* rhombohedral TiAl8C7 (R-3m): HSE06 atomic volume 11.2 Å^3/atom
* Ni2GeO4 (Fd-3m): r2SCAN+U+rVV10 atomic volume 9.9 Å^3/atom
* LiNbO3-type PbNiO3: r2SCAN+U atomic volume 11.8 Å^3/atom
* Ba2Pd3P3 (Immm): r²SCAN atomic volume 20.8 Å^3/atom
* monoclinic CoAl3 (C2/m): r²SCAN atomic volume 14.2 Å^3/atom
* LiPdIn4 (I4/mcm): r2SCAN+rVV10 atomic volume 20.8 Å^3/atom
* triclinic K2PbO2 (P-1): r2SCAN+rVV10 atomic volume 21.8 Å^3/atom
* Sr3AgO4 (Pm-3m): r²SCAN atomic volume 16.1 Å^3/atom
* monoclinic Au5ZnGa (Cm): r²SCAN atomic volume 16.8 Å^3/atom
* tetragonal ordered AgGa0.5Al0.5Te2 (I-4): r2SCAN+rVV10 atomic volume 30.2 Å^3/atom
* TbPS4 (I41/acd): HSE06 atomic volume 23.1 Å^3/atom [observed: volume = 22.71 Å³/atom (diffraction)]
* CaCu5-type GdCu5: r²SCAN atomic volume 14.7 Å^3/atom [observed: volume = 14.93 Å³/atom (diffraction)]
* tetragonal BaCuSb2 (P4/nmm): r2SCAN+rVV10 atomic volume 28.6 Å^3/atom
* tetragonal ordered Mg0.5Hg0.25Zn0.25S (I-4): r²SCAN atomic volume 22.5 Å^3/atom
* Ruddlesden–Popper Ca3Mn2O7 (Cmc21): r²SCAN atomic volume 11.0 Å^3/atom [observed: volume = 11.10 Å³/atom (298 K, diffraction)]
* DyBiTe3 (R3m): HSE06+D3 atomic volume 31.9 Å^3/atom
* tetragonal Cd2SbBr (I-42d): HSE06+D3 atomic volume 33.2 Å^3/atom
* CuInGeS4 (I-4): r2SCAN+rVV10 atomic volume 21.9 Å^3/atom
* rhombohedral Pd3Tl2Se2 (R-3m): r²SCAN atomic volume 21.3 Å^3/atom
* tetragonal Ti2CuIn (P4/mmm): r2SCAN+rVV10 atomic volume 16.6 Å^3/atom
* KZn4As2P (P4/mmm): r²SCAN atomic volume 21.0 Å^3/atom
* tetragonal ordered In0.0625Ga0.6875Al0.25P (I-42m): r2SCANh atomic volume 20.6 Å^3/atom
* triclinic MgS2O7 (P-1): r2SCAN+rVV10 atomic volume 13.1 Å^3/atom
* hexagonal Sc2ZnN (P63/mmc): r²SCAN atomic volume 15.8 Å^3/atom